DFT results

orthorhombic MgGe6 (Cmcm), lattice parameters set to NaGe6 values
functional: r2SCAN meta-GGA
calculated band gap: 0.00 eV

tetragonal CdZrN2 (I4_1/amd), uniaxial strain ε = +1.5% along [001]
functional: HLE17
calculated band gap: 1.05 eV

orthorhombic P2O3 (Cmc2_1)
functional: PBEsol+D3(BJ)
calculated band gap: 3.37 eV

orthorhombic ZnSnP14 (Pnma), +3% strain along the [010] axis, no transverse cell relaxation
functional: r2SCAN0
calculated band gap: 2.74 eV
lab value: unstrained ZnSnP14 (Pnma): band gap = 1.6 eV

wolframite-type GaTaO4 (P2/c), +2% biaxial strain in the (001) plane
functional: HSE06 hybrid DFT
calculated band gap: 5.16 eV
lab value: unstrained GaTaO4 (P2/c): band gap = 4.61 eV (powder, diffuse reflectance)

monoclinic NaBi2S3F (P2_1/m)
functional: B3PW91
calculated band gap: 2.84 eV

Fe2As2N3Br3 (P1), on the lattice of Fe2P2N3Br3
functional: evGW0@r2SCAN
calculated band gap: 1.86 eV

tetragonal MnAu3 (I4/mmm)
functional: GGA-PBEsol
remark: not the ground state
calculated band gap: 0.00 eV

orthorhombic C2Cl4N3P (Cmcm), +1.5% (010) biaxial strain
functional: DFT-LDA
calculated band gap: 3.42 eV

orthorhombic LaTaN2O (Fmmm)
functional: r2SCAN meta-GGA
calculated band gap: 1.00 eV
lab value: LaTaN2O (C2/m): band gap = 1.99 eV (powder, diffuse reflectance)

Ni3Pd2CuSn2 (Pm)
functional: r2SCAN meta-GGA
calculated band gap: 0.00 eV

Ba4Zr3TiO12 (P4/mmm), at 2 GPa
functional: HSE06 hybrid DFT
calculated band gap: 3.24 eV